First-principles data

## CrPdFe2Ni2 in Imm2
GGA-PBEsol results
remark: not the ground state; doubtful: two programs disagree under PBEsol
formation energy: 0.1 eV/atom

## AgSi2V in P4/mmm
rMS-RPBEl results
remark: doubtful
Fermi-surface average of vF: 3.466 10⁵ m/s

## Mg2Rh in P-3m1
AM05 results
volume: 16 A^3/atom

## GePdTi in F-43m
revPBE0 results
volume: 17 A^3/atom
experimental value: GePdTi (P-62m): volume 15.52 Å³/atom (293 K, diffraction)